Calculated properties

1. Sr4MoO6 (R-3c, rhombohedral): r2SCAN crystal density 5.42 g/cc, energy relative to competing phases 49 meV atom⁻¹, atomisation energy per atom 5.49 eV per atom
2. Ba4AsBr5 (Immm, orthorhombic): HSE06 calculated band gap Eg 2.20 eV
3. CuBC4N4 (P-43m): r2SCAN K0 68 GPa
4. Cr2Te4O11 (P21/c, monoclinic): r²SCAN+U shear modulus G 36 GPa, E 89 GPa
5. Li2TeO4 (P4122, tetragonal): HSE06 calculated Eg^dir 4.43 eV, calculated electronic band gap Eg with SOC included 4.43 eV
6. ordered K1.5Na0.5WO4 (C2/c, monoclinic): G₀W₀@r²SCAN quasi-particle gap from single-shot GW 7.82 eV
7. Li2Ti4O9 (P-3c1, trigonal): r2SCAN magnetic moment per atom 0.00 μB per atom
8. Ca3PdGe3(010) surface (Cmcm, orthorhombic): r2SCAN Ead (intact H2, r2SCAN) -0.06 eV
9. Ca3InSn3 (P-1, triclinic): r²SCAN+rVV10 E_f -0.66 eV per atom
10. Y2CuAg (P4/mmm): r2SCAN K0 73 GPa
11. Zn(BF4)F (C2/c, monoclinic): a hybrid's calculation of manganese's light (HSE06 ΔSCF on r²SCAN+U's structure, scaled to measurement) luminescence energy of divalent manganese 2.136 eV
12. AgHg2GaTe4(001) surface (I-42m, tetragonal): HSE06, as a correction to r²SCAN+rVV10 HSE06 ionization potential 5.12 eV, depth of the HSE06 conduction band edge below the vacuum level at the most stable surface 4.50 eV